First-principles data

## scheelite-type ZrSiO4(001), 10.6 Å film
rigid-ion Morse (force field) results
surface energy per unit area: 1.73 J/m^2

## rhombohedral MgGeTi2O6 (R3, no. 146)
DFT-LDA results
directionally averaged hole effective mass (harmonic mean): 7.898 m_e

## TiAu2 (I4/mmm), (110) surface, 12.1 Å film
GGA-PBEsol results
⟨dNN⟩: 2.752 Å
film thickness t from the outermost nuclear positions: 9.652 Å
minimum nearest-neighbour distance: 2.731 Å

## rhombohedral InAlPSb(11-20) (R3m, no. 160), 6.4 Å film
GGA-PBE results
IP: 4.95 eV

## LaSc2RuO6 (R3), Sn substituting for Ru, 1 in 4
SevenNet-0 (machine-learned potential) results
energy of substitution: -2.11 eV

## monoclinic AlBN2 (Cm, no. 8), neutral B-site vacancy, 32-atom cell
MS2 results
total magnetization of the cell: 3 μ_B
largest on-site spin moment: 0.622 μ_B

## rhombohedral ZnNi3TiSiO8 (R3m, no. 160)
GGA-PBEsol results
electron effective mass m*: 2.03 m_e

## TlBiSeTe (R3m)
revPBE results
calculated largest eigenvalue gap in the neighborhood of the Fermi level: 0.330 eV
calculated HOMO-LUMO energy gap ΔEHL: 0.330 eV

## rhombohedral Hf3TiC4 (R-3m, no. 166), neutral Hf-site vacancy (site 2 of 2), 32-atom cell
DFT-LDA results
average outward movement of the atoms coordinating the defect site: 0.074 Å
maximum displacement of a host atom from its unrelaxed position: 0.074 Å

## Li (Fm-3m), (001) surface, 19.4 Å film
revPBE results
surface energy per unit area: 0.44 J/m^2

## rhombohedral Rh2O3 (R-3c, no. 167)
revTPSS results
remark: doubtful: it includes the strain energy of another functional's geometry
ΔHf: -0.66 eV/atom
experimental value: Rh2O3 (phase not stated): formation enthalpy = -383 kJ/mol (298 K)

## monoclinic BiSb3S2Te4 (Cm, no. 8), Sb-site In (site 3 of 3), 1 in 9
vdW-DF-cx results
remark: doubtful: it includes the strain energy of another functional's geometry
energy of substitution: -0.54 eV

## tetragonal Hf2Nb2C2PN (I4/mmm, no. 139)
PET-OMat-S (machine-learned potential) results
remark: doubtful: the cell and its end members may not have kept one structure
energy relative to the composition-weighted average of HfNbCN and HfNbCP in their P4/mmm forms: 44.19 meV atom⁻¹

## Ga2AlP3, (010) film, about 12 Å thick ({110} on the underlying cubic axes)
HSE06@PBE results
calculated lowest direct bandgap: 2.471 eV

## orthorhombic Hf2Zr3N5 (Immm, no. 71)
GGA-PBE results
remark: doubtful: it includes the strain energy of another functional's geometry
ΔHf: -1.80 eV/atom

## β-Y2Si2O7 (C2/m), (110) surface, 5.4 Å film
GGA-PBE results
⟨dNN⟩: 1.745 Å
film thickness t from the outermost nuclear positions: 4.148 Å
minimum nearest-neighbour distance: 1.630 Å

## monoclinic BiSbTe3 (C2/m, no. 12), 2D sheet, 2 layers
HSE06@PBE results
calculated band gap Eg: 0.69 eV

## tetragonal Ni8Ag2Cu2SnSb3 (I4/mmm, no. 139)
GGA-PBEsol results
DOS near EF (about ±0.4 eV): 0.543 states/eV per atom

## tetragonal BaPbSr2Hf4O12 (I4/mmm, no. 139)
GGA-PBE results
cell volume per atom: 14.5 Å³/atom

## rhombohedral SnSi4C5 (R3m, no. 160), neutral C-site vacancy (site 4 of 5), 40-atom cell, from the pure elements
r2SCAN meta-GGA results
remark: doubtful: it includes the strain energy of another functional's geometry
formation enthalpy: 0.19 eV

## orthorhombic Ir2Se3 (Pbcn, no. 60)
r2SCAN meta-GGA results
calculated largest eigenvalue gap in the neighborhood of the Fermi level: 0.325 eV
calculated HOMO-LUMO energy gap ΔEHL: 0.325 eV

## corundum-type In2O3(0001), 9.8 Å film
PBE0@PBE results
calculated band gap Eg: 3.35 eV
experimental value: bulk In2O3 (rhombohedral (corundum-type), from the matched diffraction card and hexagonal indexing, R-3c): optical gap = 3.08 eV (powder, UV-visible absorption)

## Sn2Ge2SeS2Te (Pm)
rev-vdW-DF2 results
theoretical density: 5.233 g/cc
⟨dNN⟩: 2.593 Å
unit-cell parameter a: 4.650 Å
cell parameter along the b axis: 3.991 Å
unit-cell parameter c: 11.17 Å
conventional unit cell angle β: 90.18 deg

## trigonal Al6As5P(10-10) (P31m, no. 157), 18.1 Å film
AM05 results
calculated band gap Eg: 1.46 eV